First-principles data

We ran HSE06 on NaMgP (space group P4/nmm) and found that its calculated min. direct gap is 2.43 eV, its theoretical density is 2.04 g/cm^3 and its energy relative to the most stable decomposition products is -101 meV per atom.

In experiments on HfO2 (Fm-3m), the density is 10.43 g/cm³ (cubic). In experiments on HfO2 (monoclinic, P21/c), the smallest direct gap is 5.61 eV (powder, 300 K, diffuse reflectance). When fluorite HfO2 is calculated with HSE06, the calculated min. direct gap is 5.42 eV, the theoretical density is 10.82 g/cm^3 and the energy relative to the most stable decomposition products is 76 meV per atom.

When AgBi2S3Cl (space group P2_1/m) is calculated with HSE06, the calculated min. direct gap is 1.95 eV.

We ran r2SCAN+U on MnFe5O8 (space group C2/m) and found that its calculated min. direct gap is 0.56 eV.

We ran r²SCAN on NaGe2N3 (space group Cmc2_1) and found that its calculated min. direct gap is 3.23 eV.

When YCuSe2 (trigonal, P-3) is measured, the density is 5.57 g/cm³ (X-ray). When YCuSe2 (space group P3m1) is calculated with r2SCANh, the calculated min. direct gap is 2.49 eV, the theoretical density is 5.56 g/cm^3 and the energy relative to the most stable decomposition products is 9 meV per atom.

We ran HSE06 on Li6YScO6 (space group R3) and found that its calculated min. direct gap is 6.66 eV.

We ran HSE06 on PtSnBr6 (space group R-3) and found that its calculated min. direct gap is 1.47 eV.

We ran r2SCANh on Zn2GaPN4 (space group Pc) and found that its calculated min. direct gap is 4.14 eV, its theoretical density is 5.64 g/cm^3 and its energy relative to the most stable decomposition products is -35 meV per atom.

When AgScTe2 (space group R-3m) is calculated with HSEsol, the calculated min. direct gap is 1.65 eV, the theoretical density is 6.53 g/cm^3 and the energy relative to the most stable decomposition products is 66 meV per atom.

When Na2Hg3F12 (space group P-1) is calculated with r²SCAN, the calculated min. direct gap is 0.17 eV.

We ran r2SCAN+U on Mn2F5 (space group Cmcm) and found that its calculated min. direct gap is 0.93 eV.

In the lab, BeO (wurtzite, P63mc) shows a band gap of 10.6 eV. When BeO (space group P42/mnm) is calculated with HSE06, the calculated min. direct gap is 9.18 eV.

We ran r2SCAN+U on TiVO4 (space group Pc) and found that its calculated min. direct gap is 1.33 eV.

We ran HSE06 on NaCu4GaO4 (space group I41/a) and found that its calculated min. direct gap is 2.90 eV.

We ran HSE06 on CsKAgSb (space group Pbcm) and found that its calculated min. direct gap is 1.84 eV.

When LiSnF3 (space group P6_3mc) is calculated with rev-vdW-DF2, the calculated min. direct gap is 4.36 eV.

When ZnMnFe2O6 (space group R3) is calculated with GGA-PBE, the calculated min. direct gap is 0.60 eV.

Experimentally, Li4WO5 (P-1) has an optical gap of 4.12 eV (powder, absorption onset in UV-Vis diffuse reflectance). When Li4WO5 (space group P-1) is calculated with HSE06, the calculated min. direct gap is 5.11 eV.

When RbFeF4 (space group P4/mmm) is calculated with r2SCAN+U, the calculated min. direct gap is 3.62 eV.

We ran HSE06 on pyrochlore TlTaO3 and found that its calculated min. direct gap is 1.98 eV, its theoretical density is 9.50 g/cm^3 and its energy relative to the most stable decomposition products is -49 meV per atom.

When ZnMnSe2 (space group Pmc2_1) is calculated with HSE06, the calculated min. direct gap is 2.92 eV.

When NaFeO2 (space group I-42d) is calculated with r2SCAN+U, the calculated min. direct gap is 3.62 eV.

We ran HSE06 on Ba2CuAuO2 (space group R-3m) and found that its calculated min. direct gap is 2.62 eV.